DFT results

## Pd3PtSi4 (space group Pm)
DFT (r2SCAN) results
small-sphere absorption in water over the 400–700 nm range: 13 μm²/μm³
small-sphere absorption in water over the 700–1350 nm range: 8.3 μm²/μm³

## La4Cu2N (space group C2/m)
DFT (r2SCAN) results
d ln μ/d ln V of the magnetic moment μ: 1.58
bulk modulus of elasticity: 52.3 GPa

## half-Heusler ErPtBi
DFT (r2SCAN) results
ΔH_f: -1.18 eV/atom

## Mg2IrGa (space group P63/mmc)
DFT (r2SCAN) results
average Bader volume of Mg: 6.4 Å^3
average Bader volume of Ir: 38.0 Å^3
average Bader volume of Ga: 18.7 Å^3

## Ba5Mn5O14 (space group Ama2)
r2SCAN+U shifted to the HSE06 gap results
real part of the refractive index for E ∥ a at 589 nm: 2.46
index of refraction for b-polarized light (589 nm): 2.30
index of refraction for c-polarized light (589 nm): 2.38

## Ba2Rh2Sn2N (space group C2/m)
DFT (r2SCAN) results
remark: metallic, and in good metals electrons carry most of the heat
Pugh's ratio B/G: 2.41
longitudinal elastic wave velocity (v_l): 3.45 km/s
S-wave velocity V_S: 1.78 km/s
average speed of sound: 2.00 km/s
Debye temperature: 202 K
κ_L,min: 0.45 W m⁻¹ K⁻¹

## In5Ga2Bi2 (space group Cmce)
r2SCAN+rVV10 results
ΔH_f: 0.05 eV/atom

## Li3Nb6O11 (space group P-3m1)
DFT (r2SCAN) results
Nb-site V_zz: -4.81 ×10²¹ V/m²
Nb-site field-gradient asymmetry parameter: 0.10
Nb NQCC (absolute value): 37.2 MHz
maximum niobium nuclear quadrupole resonance (NQR) frequency: 6.20 MHz

## LiBa2UTe5 (space group Cmc21)
r2SCAN+rVV10 results
remark: One compound that might be among its lowest competing phases, BaUTe4 (from the Materials Project, space group C2/m, with 12 atoms in its primitive cell), went uncalculated, so the energy above the hull may be too low
E above hull: 66 meV atom⁻¹

## TaO2 (space group Pbca)
GW (G0W0@HSE06) results
calculated smallest valence-to-conduction band separation at the same k-point: 0.69 eV
QP renormalization factor Z_VBM: 0.74
quasiparticle residue at the bottom of the conduction band: 0.76
experiment: TaO2 (P42/mnm): band gap = 0.3 eV (film, spectroscopic ellipsometry)

## Cr2Si2O7 (space group C2/m)
r2SCAN+U results
m_e* (DOS): 4.0 m_0
effective DOS N_c (T = 300 K): 2e+20 cm^-3
E(next same-spin CB) − E(lowest CB): 0.11 eV
hole effective mass m_p*: 5.5 m_0
m_h* (DOS): 9.7 m_0
N_v at 300 K: 7.6e+20 cm^-3

## Ca8Pd2Sn (space group C2/m)
DFT (r2SCAN) results
small-sphere absorption in water over the 400–700 nm range: 35 μm²/μm³
small-sphere absorption in water over the 700–1350 nm range: 6.7 μm²/μm³

## Ba7SbSe5 (space group Cmcm), 121Sb Mössbauer spectrum
r2SCAN+rVV10 results
Sb IS vs. InSb: 1.00 mm/s
e²qQ for Sb: 5.59 mm/s
Sb-site V_zz: -12.8 ×10²¹ V/m²
Sb-site field-gradient asymmetry parameter: 0.62

## C12H12O3 (space group P-1)
r2SCAN+rVV10 shifted to the HSE06 gap results
refractive index n for 589 nm light polarised at 39° to the c axis: 1.58
index of refraction at 589 nm along a principal axis tilted 20° from a: 1.85
RI at 589 nm (vibration direction 54° from b): 2.30

## AgCu2Br6 (space group C2/c)
r2SCAN+U+rVV10 results
magnetic moment at the Ag site: -0.05 μB
magnetic moment at the Cu site: 0.25 μB

## CaZr(BO3)2 (space group R-3)
DFT (r2SCAN) results
Zr 4d orbital occupancy per atom: 1.7
Zr 4d-band center vs. VBM (occupied states): -3.46 eV
B 2p orbital occupancy per atom: 1.0
B 2p-band center vs. VBM (occupied states): -4.22 eV
O 2p orbital occupancy per atom: 5.0
O 2p-band center vs. VBM (occupied states): -2.50 eV

## Cs2RhCl2F4 (space group I4/mmm)
DFT (r2SCAN) results
mean net atomic charge of Cs from Bader analysis: 0.92 e
mean net atomic charge of Rh from Bader analysis: 1.75 e
mean net atomic charge of Cl from Bader analysis: -0.52 e
mean net atomic charge of F from Bader analysis: -0.64 e

## C15H20N2O2 (space group C2)
r2SCAN + SOC results
valence-band spin splitting Δ_v: 0.00 meV
conduction-band spin splitting: 0.00 meV

## FeCo6 (space group R-3m)
DFT (r2SCAN) results
resistivity–mean free path product along the worst axis: 6.75 ×10⁻¹⁶ Ω m²
spin polarisation of the current: 55 %

## CsAmSe2 (space group R-3m)
r2SCAN+rVV10 results
calculated bandgap: 0.00 eV

## CoCrO4 (space group I41md)
r2SCAN+U results
CIELAB lightness L*: 51
a* value: -2
color parameter b*: -11
C* (CIELAB color): 11

## FeCoRuAl (space group F-43m)
DFT (r2SCAN) results
Drude plasma frequency: 4.11 eV
root-mean-square Fermi velocity: 3.78 ×10⁵ m/s
figure of merit ρ_0λ: 12.5 ×10⁻¹⁶ Ω m²
spin polarisation of the current: 43 %

## ScTaC (space group Pmmn)
DFT (r2SCAN) results
density of electronic states at ε_F: 0.30 per eV per atom

## Ni(NH3)2Br2 (space group C2/m)
r2SCAN+U+rVV10 results
ΔH_f: -0.56 eV/atom

## LiErW2O8 (space group P2/c)
GW (G0W0@r2SCAN) results
remark: 4f levels left out
calculated smallest valence-to-conduction band separation at the same k-point: 5.81 eV
QP renormalization factor Z_VBM: 0.76
quasiparticle residue at the bottom of the conduction band: 0.80
calculated electronic band gap E_g with SOC included: 5.62 eV
calculated spin-orbit-corrected direct band-gap energy: 5.77 eV

## La8RuRhIr2 (space group P2/m)
DFT (r2SCAN) results
average Bader volume of La: 30.7 Å^3
average Bader volume of Ru: 36.5 Å^3
average Bader volume of Rh: 36.8 Å^3
average Bader volume of Ir: 38.8 Å^3

## Hf3Co6Al2 (space group Im-3m)
DFT (r2SCAN) results
Hf spin moment magnitude (with SOC): 0.19 μB
Co spin moment magnitude (with SOC): 1.12 μB
spin contribution to the total magnetic moment with SOC: 4.80 μB per formula unit

## Y2Au3GaAl4 (space group P-4m2)
DFT (r2SCAN) results
density of electronic states at ε_F: 0.34 per eV per atom

## LiAc4Ti3O12 (space group P-1)
hybrid DFT (HSE06) results
maximum magnitude of the atomic-sphere moment μ(Ti): 0.64 μB

## BaSnS2 (space group Pm)
r2SCAN+rVV10 results
shear modulus: 23.3 GPa
Young's modulus (Y): 59.2 GPa
Poisson's ratio: 0.27
mass per unit volume: 4.77 g/cc
bulk modulus of elasticity: 41.8 GPa
universal anisotropy factor A_U: 1.0
experiment: BaSnS2 (monoclinic, P21/c): density = 4.6298 g/cm³ (from X-ray cell)

## Na2NbF7 (space group C2/c)
r2SCAN shifted to the HSE06 gap results
refractive index n for 589 nm light polarised at 25° to the c axis: 1.51
index of refraction for b-polarized light (589 nm): 1.52
index of refraction at 589 nm along a principal axis tilted 61° from a: 1.53

## Ca6Se5 (space group C2/m)
r2SCAN+rVV10 results
stiffness coefficient c44: 36.1 GPa
stiffness coefficient c55: 36.8 GPa
stiffness coefficient c66: 31.2 GPa
stiffness coefficient c15: -7.2 GPa
stiffness coefficient c25: 6.8 GPa
stiffness coefficient c35: 0.1 GPa